DFT results

[r2SCAN] orpiment (As2S3): longitudinal acoustic velocity (vL) = 2.86 km/s, shear wave velocity = 1.67 km/s, Debye characteristic temperature = 162 K; vs measured: As2S3 (amorphous): longitudinal speed of sound = 2.6 km/s (298 K), transverse speed of sound = 1.49 km/s (290 K), Debye temperature = 450 K (calorimetric, glass, from Cp-T curves up to Tg, ±50 K, heat capacity curves)
[RPBE] Li2WO3(TeO3) in #14: atomic volume = 13.5 Å^3/atom; vs measured: volume = 12.21 Å³/atom (293 K, diffraction)
[RPBE] Zr2SnC MAX phase: length of lattice vector a = 3.393 Å, lattice parameter c = 14.845 Å; vs measured: a = 3.358 Å (powder)
[HSEsol] spinel ZnGa2O4 in Fd-3m: formation energy = -1.98 eV atom⁻¹
[revPBE+D3] layered perovskite Sr2Nb2O7 in #36: calculated lowest direct bandgap = 3.11 eV; vs measured: band gap = 3.9 eV (layered perovskite)
[vdW-DF3-opt2] TlPbI3 in #63: calculated lowest direct bandgap = 1.99 eV; vs measured: band gap = 2.25 eV (single crystal)
[r2SCAN] pyrochlore Yb2Ti2O7: formation energy = -3.46 eV atom⁻¹
[HSE06] hercynite (FeAl2O4): bulk modulus K = 207 GPa; vs measured: bulk modulus = 210.3 GPa (spinel, 298 K, adiabatic, ultrasonic pulse)
[r2SCAN+D4] Pb2O3 in P21/c: formation energy = -1.14 eV atom⁻¹; vs measured: formation enthalpy = -491.7 kJ/mol (298 K)
[HSE06] YNiAl in #189: length of lattice vector a = 6.982 Å, lattice parameter c = 3.861 Å; vs measured: a = 7.036, c = 3.839 Å (polycrystal, powder X-ray diffraction)
[LAK] CuMnO2 in #12 (remark: in its own antiferromagnetic order): net spin moment = 0.00 μ_B/atom
[revPBE] YVO4 in I41/amd: length of lattice vector a = 7.248 Å, lattice parameter c = 6.346 Å; vs measured: a = 7.119, c = 6.29 Å (single crystal, 300 K)
[vdW-DF3-opt2] TlCr5Se8 in C2/m: net spin moment = 0.21 μ_B/atom
[PBE] ZrI3 in #59: calculated bandgap = 0.19 eV
[r2SCAN+rVV10] antifluorite Na2Te: atomic volume = 31.6 Å^3/atom; vs measured: volume = 32.60 Å³/atom (diffraction)
[G₀W₀@r2SCAN, plus r2SCAN's shift by spin-orbit coupling] Ag2Nb(S2)(P2S6) in #62, r²SCAN-relaxed geometry: calculated lowest direct bandgap = 2.93 eV